A15 V3Ir (Pm-3n) | r²SCAN | lattice constant a: 4.756 Å | density: 10.65 g/cm³ | mean distance to the nearest neighbour: 2.448 Å | shortest distance from Ir to its first shell of neighbours: 2.659 Å | longest distance from Ir to its first shell of neighbours: 2.659 Å; vs measured: a = 4.788 Å (experimental value quoted from ICSD 104591)
ordered In$_{0.5}$Al$_{0.5}$As$_{0.75}$Sb$_{0.25}$ (R3m) | SG4 | formation energy: -0.1 eV per atom
PbZnP$_2$ (I$\bar{4}$2d) | PET-OMAD-S (machine-learned potential) | bulk modulus: 61 GPa
ordered Ag$_2$GeTe$_{0.5}$S$_{2.5}$ (Cm) | MACE-MPA-0 (machine-learned potential) | volume: 25 Å³ per atom
ordered Hf$_2$Te$_{0.5}$S$_{0.5}$ (Amm2) | AM05 | density of states within about 0.4 eV of the Fermi level: 0.433 states/eV per atom
AlPGeS (P3m1) | LDA | hole mass (harmonic mean over directions): 0.359 m_e | shear modulus (Hill average): 22.15 GPa | Young's modulus (Hill average): 54.96 GPa | elastic constant C11: 134.3 GPa | elastic constant C12: 31.16 GPa
InZnZrHf (I4/mmm), at 10 GPa | r²SCAN | lowest optical phonon at the zone centre (negative if imaginary): 73.71 cm⁻¹
ordered CdSe$_{0.5}$S$_{0.5}$ (C2/m) | HSE06 | formation energy: -0.6 eV per atom